Ir2Co (space group No. 139)
functional: DFT-r2SCAN
volume per atom: 13.2 Å^3/atom

Co2Ni3Al2 (space group C2/m)
functional: MACE-MPA-0 (machine-learned potential)
volume per atom: 11.6 Å^3/atom

Tl2TcFCl5 (space group No. 107)
functional: r2SCAN+SOC
volume per atom: 25.2 Å^3/atom

OsOBrCl (space group No. 15)
functional: r2SCAN+D3(BJ)
volume per atom: 19.9 Å^3/atom

TiTaNbRh (space group No. 99)
functional: PET-OMat-S (machine-learned potential)
volume per atom: 16.7 Å^3/atom

Cu2ReCo3Si3 (space group No. 38)
functional: DFT-r2SCAN
volume per atom: 11.4 Å^3/atom

Ta3NbSn8 (space group No. 89)
functional: DFT-HSE06
volume per atom: 22.1 Å^3/atom

TaTiNbW4Cr (space group No. 8)
functional: DFT-r2SCAN
volume per atom: 15.8 Å^3/atom

lanthanum titanium trioxide (space group No. 12)
functional: DFT-r2SCAN
volume per atom: 15.1 Å^3/atom
observed: LaTiO3 (Pm-3m): volume = 12.05 Å³/atom (diffraction)

Cu4Ag4Al (space group Cm)
functional: DFT-r2SCAN
volume per atom: 14.5 Å^3/atom

ScNi2Zn (space group No. 123)
functional: DFT-r2SCAN
volume per atom: 13.6 Å^3/atom

InAlPSb (space group No. 8)
functional: DFT-r2SCAN
volume per atom: 27.2 Å^3/atom